Calculated properties

[HSE06] orthorhombic Ir3Ni5 in Cmmm: electronic DOS in a window of about ±0.4 eV centered on the Fermi energy = 0.820 states/eV per atom
[r2SCAN+D3(BJ)] trigonal Hf3Zr2S8Te2 in P-3m1: electronic DOS in a window of about ±0.4 eV centered on the Fermi energy = 0.224 states/eV per atom
[PBEsol] rhombohedral Ta2NbWC3 in R3m, neutral Ta-on-W antisite defect, 28-site supercell: electronic DOS in a window of about ±0.4 eV centered on the Fermi energy = 0.367 states/eV per atom
[MVS] monoclinic Y5MoWS12 in C2 (remark: doubtful: a missing or small moment may come from starting with too little spin, or none): electronic DOS in a window of about ±0.4 eV centered on the Fermi energy = 0.153 states/eV per atom
[PBEsol] tetragonal InGa2Te4 in I-4: electronic DOS in a window of about ±0.4 eV centered on the Fermi energy = 0.487 states/eV per atom
[PBEsol] rhombohedral La8P3Se5 in R-3m, neutral Se vacancy (site 3 of 3), 32-site supercell: electronic DOS in a window of about ±0.4 eV centered on the Fermi energy = 0.519 states/eV per atom
[HSE06] hR24-WB3 in R-3m, V substituting for W, 12.5% V: electronic DOS in a window of about ±0.4 eV centered on the Fermi energy = 0.077 states/eV per atom
[LDA] cubic MnGa4 in Im-3m: electronic DOS in a window of about ±0.4 eV centered on the Fermi energy = 0.450 states/eV per atom, largest atomic spin magnetic moment = 0.887 μ_B [experiment: ordered moment 0.8 μB (for Mn, at 1.5 K, by neutron powder diffraction, on a polycrystal)]
[LDA] tetragonal Ti2Ag in I4/mmm, Cd dopant on a Ti site, with 5.56% cadmium: electronic DOS in a window of about ±0.4 eV centered on the Fermi energy = 0.839 states/eV per atom
[optB88-vdW] trigonal Sr6RhPt in P-31c: electronic DOS in a window of about ±0.4 eV centered on the Fermi energy = 0.552 states/eV per atom
[PBEsol] tetragonal CaAu2GaAl in P4/nmm, neutral Ga vacancy, 30-site supercell: electronic DOS in a window of about ±0.4 eV centered on the Fermi energy = 0.441 states/eV per atom
[PBEsol] Ag2Cu4Al in R3m, Ni substituting for Cu (site 3 of 4), 25% Ni: electronic DOS in a window of about ±0.4 eV centered on the Fermi energy = 0.529 states/eV per atom, DOS spin polarization near EF = -11.07 %
[HSE06] trigonal Ca3AuAl3Ge2 in P31m, neutral Al-on-Ca antisite defect, 27-site supercell: electronic DOS in a window of about ±0.4 eV centered on the Fermi energy = 0.195 states/eV per atom
[LDA] orthorhombic MnFeGa12 in Amm2: electronic DOS in a window of about ±0.4 eV centered on the Fermi energy = 0.401 states/eV per atom
[LDA] CoTeBr in Pmmn, neutral Br-on-Te antisite, 24-atom cell: electronic DOS in a window of about ±0.4 eV centered on the Fermi energy = 1.098 states/eV per atom, total magnetic moment per cell = 0.008 μ_B, largest atomic spin magnetic moment = 0.004 μ_B
[HISS] hexagonal thulium trihydride in P6_3/mmc, Sr dopant on a Tm site, substitution level 1/6 (remark: doubtful): electronic DOS in a window of about ±0.4 eV centered on the Fermi energy = 0.051 states/eV per atom
[PBEsol] orthorhombic ZrTa2N4 in Cmcm: electronic DOS in a window of about ±0.4 eV centered on the Fermi energy = 0.376 states/eV per atom
[PBEsol] trigonal niobium diboride in P-3m1, Pb dopant on a Nb site, substitution level 1/18: electronic DOS in a window of about ±0.4 eV centered on the Fermi energy = 0.341 states/eV per atom
[r2SCAN] tetragonal Au4InSnSb2 in I4/mmm, Pd dopant on an Au site (next to 2 In, 2 Sb and 2 Sn), substitution level 1/16 (remark: doubtful): electronic DOS in a window of about ±0.4 eV centered on the Fermi energy = 0.459 states/eV per atom
[r2SCAN] CaIn5O8 in F-43m: electronic DOS in a window of about ±0.4 eV centered on the Fermi energy = 0.101 states/eV per atom
[HSE12s] CsCl-type ruthenium monosilicide, Ag dopant on a Ru site, substitution level 1/16: electronic DOS in a window of about ±0.4 eV centered on the Fermi energy = 0.197 states/eV per atom
[PBEsol] orthorhombic Mg2YPd in Cmcm, Cu dopant on a Pd site, substitution level 1/6: electronic DOS in a window of about ±0.4 eV centered on the Fermi energy = 0.572 states/eV per atom
[HSE06] tetragonal TaPd2Cu in I4/mmm, neutral Pd vacancy, 32-site supercell: electronic DOS in a window of about ±0.4 eV centered on the Fermi energy = 0.354 states/eV per atom
[r2SCAN] Fe5B2Si in I4/mcm, Co substituting for Fe (3-fold site), 1 in 20: electronic DOS in a window of about ±0.4 eV centered on the Fermi energy = 0.544 states/eV per atom, DOS spin polarization near EF = -42.21 %, total magnetic moment per cell = 43.42 μ_B, largest atomic spin magnetic moment = 2.611 μ_B